Simulation summary

Within HSE06, BaPbTi2O6 (Pmm2) (-0.8% biaxial strain in the (010) plane) is found to have a computed Eg of 3.17 eV.
Within PET-OMat-S (machine-learned potential), hcp Au (P63/mmc) (-0.8% biaxial strain in the (11-20) plane) (remark: without LO-TO splitting) is found to have a highest optical phonon frequency at Γ of 139 cm-1.
AuAlO2 (R-3m) was studied in MACE-MPA-0 (machine-learned potential), where its mean atomic volume equals 11.5 Å³/atom.
Within PET-OMat-S (machine-learned potential), titanium niobium germanide (Ti2NbGe6) (C222) is found to have a mean atomic volume of 16.3 Å³/atom.
zinc monoxide (ZnO) (-2% uniaxial deformation along [1-100]) was studied in PW91 (remark: without LO-TO splitting), where its highest optical phonon frequency at Γ equals 550 cm-1. Experimentally, unstrained ZnO (P63mc) has a highest zone-centre phonon of 551.7 cm⁻¹ (single crystal, 10 K, inelastic neutron scattering).
mercury(II) sulfate (HgSO4) (F-43m) was studied in PBE+SOC, where its conduction-band effective mass equals 0.48 m₀.
the Ti-Mo compound TiMo (Cmmm) (under an applied pressure of 4 GPa) was studied in PBEsol+SOC, where its total density of states (TDOS) at EF equals 1.147 states/eV per atom and its Fermi-surface average of vF equals 4.446 10⁵ m/s.
Within PBE+D3(BJ), trigonal tellurium (P3_121) is found to have a mean atomic volume of 31.7 Å³/atom. Experiment gives it a volume of 33.94 Å³/atom (diffraction).
ReVS2Se2 (P-6m2) was studied in rev-vdW-DF2, where its theoretical density equals 6.741 g/cc, its nearest-neighbor distance averaged over all atoms equals 2.441 Å, its unit-cell edge length a equals 3.281 Å, its c lattice constant equals 12.14 Å and its Re-site bond length averaged over the 6 nearest neighbours equals 2.404 Å.
A 2D slab of TiPO3 was studied in WC, where its electron work function equals 4.61 eV.
BaPt5 (P6/mmm) (-0.5% biaxial strain in the (0001) plane) was studied in r2SCAN, where its mean atomic volume equals 19.3 Å³/atom.
Within PBE, tantalum molybdenum carbide (TaMoC2) (P4/mmm) (-2% uniaxial deformation along [110]) is found to have an average transverse strain of 0.368 %.
Within LDA, lead carbide (PbC6) (P6/mmm) is found to have a DOS within ~0.2 eV of EF of 0.233 states/eV per atom.
Within AM05, Zr3CN2 (P-3m1) (+2.25% uniaxial strain along [1-100], other dimensions held) is found to have a DOS within ~0.2 eV of EF of 0.297 states/eV per atom.
Within PBE, potassium zinc phosphide (K4ZnP2) (R-3m) (remark: doubtful) is found to have a static dielectric constant ε0 of 8.8.
Within MACE-MPA-0 (machine-learned potential), Sr2HfNbO6 (I4/m) is found to have a heat of formation of -3.20 eV atom⁻¹.
Within PBE, yttrium indium gallium nitride (YIn2Ga9N12) (P1) (under biaxial strain of +1.5% in the (010) plane) is found to have a mean atomic volume of 13.2 Å³/atom.
Within PBE, Cs3SbAsCl9 (P3m1) is found to have a computed Eg of 2.51 eV.
Within PBEsol, Hf2SiN4 (Fd-3m) (+2% biaxial strain in the (111) plane) is found to have an energy relative to the unstrained structure of 12.96 meV atom⁻¹ and a ⟨σ∥⟩ (tension positive) of 9.065 GPa.
Within PBE+U, lithium cobalt gallium fluoride (LiCoGaF6) (P321) is found to have a heat of formation of -2.82 eV atom⁻¹.
FeSi-type AuBe was studied in PBEsol, where its DOS within ~0.2 eV of EF equals 0.232 states/eV per atom.
MnGa4 (Im-3m) (+3.6% biaxial strain in the (001) plane) was studied in RPBE, where its total magnetic moment per atom equals 0.00 μB/atom.
Within PBE, Ca5Co17Ge6Si2 (Amm2) is found to have a heat of formation of -0.23 eV atom⁻¹.
Within PBEsol, the W-Mn-Pt compound W3Mn3Pt2 (P-6m2) (under biaxial strain of -1.5% in the (11-20) plane) is found to have a mean atomic volume of 13.5 Å³/atom.
iron orthotantalate (FeTaO4) (F222) was studied in PBE, where its heat of formation equals -2.17 eV atom⁻¹.
Within PBEsol, In7NP3As3 (Imm2) is found to have a heat of formation of -0.10 eV atom⁻¹.
Within r2SCAN, In2GaAlN4 (I-4) is found to have a heat of formation of -0.59 eV atom⁻¹.
Al4P3As (Pm) (under biaxial strain of +1.5% in the (100) plane) was studied in HSE06@PBE, where its computed minimum direct energy gap equals 2.068 eV.
Within PBEsol, Au2PbPSb (Amm2) is found to have a heat of formation of 0.18 eV atom⁻¹.
SnBr4 (P21/c) (+2.25% shear strain between [010] and [001]) was studied in HSE06@PBE, where its computed minimum direct energy gap equals 3.684 eV.
the Ir-Cu compound IrCu (P4/mmm) was studied in PBE (remark: without LO-TO splitting), where its highest optical phonon frequency at Γ equals 238 cm-1.
WVN2 (P63/mmc) (+2.4% uniaxial strain along [11-20]) was studied in PBE, where its average transverse strain equals -0.445 %.